According to PBEsol on HSE06 bands+SOC, NaHf₂N₃ (space group No. 164) has a 300 K electron mobility averaged over x, y and z of 64.65 cm² V⁻¹ s⁻¹, an electron mobility (⊥ c, 300 K) of 68.25 cm² V⁻¹ s⁻¹, an electron mobility along the c axis at room temperature of 57.46 cm² V⁻¹ s⁻¹, an orientation-averaged mobility of holes at room temperature of 74.90 cm² V⁻¹ s⁻¹, a basal-plane μp at room temperature of 110.1 cm² V⁻¹ s⁻¹ and a 300 K hole mobility along the crystallographic c axis of 4.565 cm² V⁻¹ s⁻¹.
According to PBEsol on HSE06 bands+SOC, SrHgAsH (space group No. 156) has a 300 K electron mobility averaged over x, y and z of 480.6 cm² V⁻¹ s⁻¹, an electron mobility (⊥ c, 300 K) of 590.9 cm² V⁻¹ s⁻¹, an electron mobility along the c axis at room temperature of 259.9 cm² V⁻¹ s⁻¹, an orientation-averaged mobility of holes at room temperature of 105.4 cm² V⁻¹ s⁻¹, a basal-plane μp at room temperature of 135.7 cm² V⁻¹ s⁻¹ and a 300 K hole mobility along the crystallographic c axis of 44.75 cm² V⁻¹ s⁻¹.
According to PBEsol on HSE06 bands+SOC, rutile GeO₂ (space group No. 136) has a 300 K electron mobility averaged over x, y and z of 426.3 cm² V⁻¹ s⁻¹, an electron mobility (⊥ c, 300 K) of 376.3 cm² V⁻¹ s⁻¹ and an electron mobility along the c axis at room temperature of 526.3 cm² V⁻¹ s⁻¹.
According to PBEsol on HSE06 bands+SOC, MgZrIrTl (space group No. 216) has a 300 K electron mobility averaged over x, y and z of 40.92 cm² V⁻¹ s⁻¹ and an orientation-averaged mobility of holes at room temperature of 137.8 cm² V⁻¹ s⁻¹.
At the PBEsol on HSE06 bands+SOC level, Ge₅Si (space group No. 156) (+0.8% strain applied along the [0001] axis) (remark: doubtful) shows a 300 K electron mobility averaged over x, y and z of 2670 cm² V⁻¹ s⁻¹, a μn (∥ stress, 300 K) of 3425 cm² V⁻¹ s⁻¹, an electron mobility μe at room temperature averaged over directions normal to the stress axis of 2292 cm² V⁻¹ s⁻¹, an orientation-averaged mobility of holes at room temperature of 3461 cm² V⁻¹ s⁻¹, a hole mobility along the stress direction at room temperature of 1130 cm² V⁻¹ s⁻¹ and a mean hole mobility transverse to the applied stress at room temperature of 4627 cm² V⁻¹ s⁻¹.
At the PBEsol on HSE06 bands+SOC level, BaMg₂S₃ (space group No. 164) shows a 300 K electron mobility averaged over x, y and z of 40.85 cm² V⁻¹ s⁻¹, an electron mobility (⊥ c, 300 K) of 44.65 cm² V⁻¹ s⁻¹, an electron mobility along the c axis at room temperature of 33.26 cm² V⁻¹ s⁻¹, an orientation-averaged mobility of holes at room temperature of 37.51 cm² V⁻¹ s⁻¹, a basal-plane μp at room temperature of 24.47 cm² V⁻¹ s⁻¹ and a 300 K hole mobility along the crystallographic c axis of 63.58 cm² V⁻¹ s⁻¹.
At the PBEsol on HSE06 bands+SOC level, Y₂O₂Se (space group No. 164) (biaxial ε∥ = +3.6%, (0001) plane) shows a 300 K electron mobility averaged over x, y and z of 38.36 cm² V⁻¹ s⁻¹, a mean electron mobility in the plane of strain at room temperature of 39.62 cm² V⁻¹ s⁻¹ and an electron mobility perpendicular to the strained plane at room temperature of 35.83 cm² V⁻¹ s⁻¹.
At the PBEsol on HSE06 bands+SOC level, Mg₂ZnO₃ (space group No. 139) (-0.8% strain applied along the [001] axis) shows a 300 K electron mobility averaged over x, y and z of 265.6 cm² V⁻¹ s⁻¹, a μn (∥ stress, 300 K) of 260.8 cm² V⁻¹ s⁻¹ and an electron mobility μe at room temperature averaged over directions normal to the stress axis of 267.9 cm² V⁻¹ s⁻¹.
At the PBEsol on HSE06 bands+SOC level, SnSi2 (space group I41/amd) (+1.6% biaxial strain in the (110) plane) shows a 300 K electron mobility averaged over x, y and z of 1620 cm² V⁻¹ s⁻¹, a mean electron mobility in the plane of strain at room temperature of 1668 cm² V⁻¹ s⁻¹, an electron mobility perpendicular to the strained plane at room temperature of 1526 cm² V⁻¹ s⁻¹, an orientation-averaged mobility of holes at room temperature of 6314 cm² V⁻¹ s⁻¹, a mean in-plane hole mobility at room temperature (plane of strain) of 5734 cm² V⁻¹ s⁻¹ and a hole mobility μh normal to the plane of strain at room temperature of 7474 cm² V⁻¹ s⁻¹.
According to PBEsol on HSE06 bands+SOC, MgGeP₂ (space group No. 115) (-0.5% strain applied along the [100] axis) has a 300 K electron mobility averaged over x, y and z of 1008 cm² V⁻¹ s⁻¹, a μn (∥ stress, 300 K) of 698.2 cm² V⁻¹ s⁻¹, an electron mobility μe at room temperature averaged over directions normal to the stress axis of 1163 cm² V⁻¹ s⁻¹, an orientation-averaged mobility of holes at room temperature of 71.56 cm² V⁻¹ s⁻¹, a hole mobility along the stress direction at room temperature of 154.6 cm² V⁻¹ s⁻¹ and a mean hole mobility transverse to the applied stress at room temperature of 30.04 cm² V⁻¹ s⁻¹.
According to PBEsol on HSE06 bands+SOC, chalcopyrite BeGeN₂ has a 300 K electron mobility averaged over x, y and z of 608.7 cm² V⁻¹ s⁻¹, an electron mobility (⊥ c, 300 K) of 556.3 cm² V⁻¹ s⁻¹, an electron mobility along the c axis at room temperature of 713.6 cm² V⁻¹ s⁻¹, a mean electron mobility in the plane of strain at room temperature of 556.3 cm² V⁻¹ s⁻¹, an electron mobility perpendicular to the strained plane at room temperature of 713.6 cm² V⁻¹ s⁻¹ and an orientation-averaged mobility of holes at room temperature of 119.5 cm² V⁻¹ s⁻¹.
At the PBEsol on HSE06 bands+SOC level, MgInAlO4 (space group R3m) (+1% uniaxial strain along [0001]) shows a 300 K electron mobility averaged over x, y and z of 213.8 cm² V⁻¹ s⁻¹, a μn (∥ stress, 300 K) of 162.2 cm² V⁻¹ s⁻¹ and an electron mobility μe at room temperature averaged over directions normal to the stress axis of 239.6 cm² V⁻¹ s⁻¹.
When unstrained Mg2Si (Fm-3m) is measured, the electron mobility is 405 cm²/(V s) (300 K, Hall mobility). When unstrained Mg2Si (antifluorite, Fm-3m) is measured, the hole mobility is 70 cm²/(V s) (298 K). At the PBEsol on HSE06 bands+SOC level, Mg2Si (space group Fm-3m) (+1.5% shear strain between [001] and [110]) shows a 300 K electron mobility averaged over x, y and z of 525.4 cm² V⁻¹ s⁻¹ and an orientation-averaged mobility of holes at room temperature of 200.3 cm² V⁻¹ s⁻¹.
As measured, ZnAs2 (monoclinic) has a hole mobility of 50 cm²/(V s) (1e+16 carriers per cm³, 297 K, Hall mobility, p-type, approximate). As measured, ZnAs2 (monoclinic, P21/c) has an electron mobility of 500 cm²/(V s) and a hole mobility of 50 cm²/(V s) (300 K). According to PBEsol on HSE06 bands+SOC, ZnAs₂ (space group No. 98) has a 300 K electron mobility averaged over x, y and z of 654.8 cm² V⁻¹ s⁻¹, an electron mobility (⊥ c, 300 K) of 480.7 cm² V⁻¹ s⁻¹, an electron mobility along the c axis at room temperature of 1003 cm² V⁻¹ s⁻¹, an orientation-averaged mobility of holes at room temperature of 492.4 cm² V⁻¹ s⁻¹, a basal-plane μp at room temperature of 373.6 cm² V⁻¹ s⁻¹ and a 300 K hole mobility along the crystallographic c axis of 730.2 cm² V⁻¹ s⁻¹.
At the PBEsol on HSE06 bands+SOC level, YInAl₂N₄ (space group No. 82) (biaxial ε∥ = +1.5%, (001) plane) shows a 300 K electron mobility averaged over x, y and z of 471.6 cm² V⁻¹ s⁻¹, a mean electron mobility in the plane of strain at room temperature of 513.9 cm² V⁻¹ s⁻¹, an electron mobility perpendicular to the strained plane at room temperature of 386.9 cm² V⁻¹ s⁻¹, an orientation-averaged mobility of holes at room temperature of 10.80 cm² V⁻¹ s⁻¹, a mean in-plane hole mobility at room temperature (plane of strain) of 11.67 cm² V⁻¹ s⁻¹ and a hole mobility μh normal to the plane of strain at room temperature of 9.074 cm² V⁻¹ s⁻¹.
According to PBEsol on HSE06 bands+SOC, TiSi2C3 (space group P3m1) (-1% uniaxial strain along [0001]) (remark: doubtful) has a 300 K electron mobility averaged over x, y and z of 115.8 cm² V⁻¹ s⁻¹, a μn (∥ stress, 300 K) of 5.336 cm² V⁻¹ s⁻¹ and an electron mobility μe at room temperature averaged over directions normal to the stress axis of 171.0 cm² V⁻¹ s⁻¹.
According to PBEsol on HSE06 bands+SOC, BeSe (space group No. 164) (remark: doubtful) has a 300 K electron mobility averaged over x, y and z of 143.7 cm² V⁻¹ s⁻¹, an electron mobility (⊥ c, 300 K) of 197.0 cm² V⁻¹ s⁻¹ and an electron mobility along the c axis at room temperature of 37.15 cm² V⁻¹ s⁻¹.
According to PBEsol on HSE06 bands+SOC, WMoS₃Se (space group No. 156) (at 2 GPa) has a 300 K electron mobility averaged over x, y and z of 245.4 cm² V⁻¹ s⁻¹, an electron mobility (⊥ c, 300 K) of 368.0 cm² V⁻¹ s⁻¹, an electron mobility along the c axis at room temperature of 0.280 cm² V⁻¹ s⁻¹, an orientation-averaged mobility of holes at room temperature of 461.4 cm² V⁻¹ s⁻¹, a basal-plane μp at room temperature of 575.8 cm² V⁻¹ s⁻¹ and a 300 K hole mobility along the crystallographic c axis of 232.5 cm² V⁻¹ s⁻¹.
When unstrained CdS (hexagonal, P63mc) is measured, the hole mobility is 50 cm²/(V s) (300 K, highest reported). When unstrained CdS (sphalerite, F-43m) is measured, the electron mobility is 20 cm²/(V s). At the PBEsol on HSE06 bands+SOC level, zinc blende CdS (space group No. 216) (sheared by +4.5% between the [110] and [001] axes) shows a 300 K electron mobility averaged over x, y and z of 410.3 cm² V⁻¹ s⁻¹ and an orientation-averaged mobility of holes at room temperature of 40.58 cm² V⁻¹ s⁻¹.
Experimentally, unstrained InP (F-43m) has an electron mobility of 5400 cm²/(V s) (300 K, handbook's upper value for pure samples) and a hole mobility of 200 cm²/(V s) (300 K, handbook's upper value for pure samples). According to PBEsol on HSE06 bands+SOC, WZ InP (biaxial ε∥ = -1.5%, (101̄0) plane) has a 300 K electron mobility averaged over x, y and z of 3411 cm² V⁻¹ s⁻¹, a mean electron mobility in the plane of strain at room temperature of 3445 cm² V⁻¹ s⁻¹, an electron mobility perpendicular to the strained plane at room temperature of 3342 cm² V⁻¹ s⁻¹, an orientation-averaged mobility of holes at room temperature of 237.6 cm² V⁻¹ s⁻¹, a mean in-plane hole mobility at room temperature (plane of strain) of 300.5 cm² V⁻¹ s⁻¹ and a hole mobility μh normal to the plane of strain at room temperature of 111.7 cm² V⁻¹ s⁻¹.
According to PBEsol on HSE06 bands+SOC, Bi2O2S (space group P-3m1) (-2% biaxial strain in the (0001) plane) has a 300 K electron mobility averaged over x, y and z of 83.73 cm² V⁻¹ s⁻¹, a mean electron mobility in the plane of strain at room temperature of 79.28 cm² V⁻¹ s⁻¹, an electron mobility perpendicular to the strained plane at room temperature of 92.63 cm² V⁻¹ s⁻¹, an orientation-averaged mobility of holes at room temperature of 20.01 cm² V⁻¹ s⁻¹, a mean in-plane hole mobility at room temperature (plane of strain) of 25.08 cm² V⁻¹ s⁻¹ and a hole mobility μh normal to the plane of strain at room temperature of 9.860 cm² V⁻¹ s⁻¹.
When MoSe2 (P63/mmc) is measured, the electron mobility is 15 cm²/(V s) (298 K, n-type) and the electron mobility is 175 cm²/(V s) (single crystal, in the basal plane, 295 K, Hall mobility, Hall effect). At the PBEsol on HSE06 bands+SOC level, 3R-MoSe₂ (space group No. 160) shows a 300 K electron mobility averaged over x, y and z of 150.9 cm² V⁻¹ s⁻¹, an electron mobility (⊥ c, 300 K) of 138.1 cm² V⁻¹ s⁻¹, an electron mobility along the c axis at room temperature of 176.6 cm² V⁻¹ s⁻¹, a mean electron mobility in the plane of strain at room temperature of 138.1 cm² V⁻¹ s⁻¹, an electron mobility perpendicular to the strained plane at room temperature of 176.6 cm² V⁻¹ s⁻¹ and an orientation-averaged mobility of holes at room temperature of 190.4 cm² V⁻¹ s⁻¹.
Experimentally, Se (P3121) has an electron mobility of 2 cm²/(V s) (293 K) and a hole mobility of 5 cm²/(V s) (metallic). At the PBEsol on HSE06 bands+SOC level, t-Se shows a 300 K electron mobility averaged over x, y and z of 295.2 cm² V⁻¹ s⁻¹, an electron mobility (⊥ c, 300 K) of 193.5 cm² V⁻¹ s⁻¹, an electron mobility along the c axis at room temperature of 498.6 cm² V⁻¹ s⁻¹, a mean electron mobility in the plane of strain at room temperature of 346.1 cm² V⁻¹ s⁻¹, an electron mobility perpendicular to the strained plane at room temperature of 193.5 cm² V⁻¹ s⁻¹ and an orientation-averaged mobility of holes at room temperature of 49.12 cm² V⁻¹ s⁻¹.
According to PBEsol on HSE06 bands+SOC, Zr₂CN₄ (space group No. 164) has a 300 K electron mobility averaged over x, y and z of 35.63 cm² V⁻¹ s⁻¹, an electron mobility (⊥ c, 300 K) of 48.87 cm² V⁻¹ s⁻¹ and an electron mobility along the c axis at room temperature of 9.154 cm² V⁻¹ s⁻¹.
According to PBEsol on HSE06 bands+SOC, chalcopyrite MgSnP₂ has a 300 K electron mobility averaged over x, y and z of 1288 cm² V⁻¹ s⁻¹, an electron mobility (⊥ c, 300 K) of 1325 cm² V⁻¹ s⁻¹, an electron mobility along the c axis at room temperature of 1212 cm² V⁻¹ s⁻¹, an orientation-averaged mobility of holes at room temperature of 113.1 cm² V⁻¹ s⁻¹, a basal-plane μp at room temperature of 103.0 cm² V⁻¹ s⁻¹ and a 300 K hole mobility along the crystallographic c axis of 133.2 cm² V⁻¹ s⁻¹.
According to PBEsol on HSE06 bands+SOC, RbNaTe (space group No. 129) has a 300 K electron mobility averaged over x, y and z of 96.39 cm² V⁻¹ s⁻¹, an electron mobility (⊥ c, 300 K) of 95.64 cm² V⁻¹ s⁻¹ and an electron mobility along the c axis at room temperature of 97.87 cm² V⁻¹ s⁻¹.
According to PBEsol on HSE06 bands+SOC, In₂GaP₃ (space group No. 119) has a 300 K electron mobility averaged over x, y and z of 3159 cm² V⁻¹ s⁻¹, an electron mobility (⊥ c, 300 K) of 3256 cm² V⁻¹ s⁻¹, an electron mobility along the c axis at room temperature of 2964 cm² V⁻¹ s⁻¹, an orientation-averaged mobility of holes at room temperature of 243.6 cm² V⁻¹ s⁻¹, a basal-plane μp at room temperature of 260.8 cm² V⁻¹ s⁻¹ and a 300 K hole mobility along the crystallographic c axis of 209.4 cm² V⁻¹ s⁻¹.
At the PBEsol on HSE06 bands+SOC level, AgAlS₂ (space group No. 156) shows a 300 K electron mobility averaged over x, y and z of 67.23 cm² V⁻¹ s⁻¹, an electron mobility (⊥ c, 300 K) of 60.81 cm² V⁻¹ s⁻¹ and an electron mobility along the c axis at room temperature of 80.05 cm² V⁻¹ s⁻¹.
In experiments on unstrained SiC (3C, F-43m), the hole mobility is 0.004 m²/(V s) (300 K). In experiments on unstrained SiC (F-43m), the electron mobility is 800 cm²/(V s) (295 K, Hall mobility). At the PBEsol on HSE06 bands+SOC level, 3C-SiC (space group F-43m) (+0.75% shear strain between [110] and [001]) shows a 300 K electron mobility averaged over x, y and z of 2157 cm² V⁻¹ s⁻¹ and an orientation-averaged mobility of holes at room temperature of 224.3 cm² V⁻¹ s⁻¹.
At the PBEsol on HSE06 bands+SOC level, ZrAuAl (space group No. 216) shows a 300 K electron mobility averaged over x, y and z of 459.9 cm² V⁻¹ s⁻¹ and an orientation-averaged mobility of holes at room temperature of 759.8 cm² V⁻¹ s⁻¹.
According to PBEsol on HSE06 bands+SOC, Sr₂SeTe (space group No. 123) has a 300 K electron mobility averaged over x, y and z of 50.63 cm² V⁻¹ s⁻¹, an electron mobility (⊥ c, 300 K) of 58.38 cm² V⁻¹ s⁻¹ and an electron mobility along the c axis at room temperature of 35.12 cm² V⁻¹ s⁻¹.
At the PBEsol on HSE06 bands+SOC level, BaCaS₂ (space group No. 166) shows a 300 K electron mobility averaged over x, y and z of 49.22 cm² V⁻¹ s⁻¹, an electron mobility (⊥ c, 300 K) of 49.43 cm² V⁻¹ s⁻¹ and an electron mobility along the c axis at room temperature of 48.81 cm² V⁻¹ s⁻¹.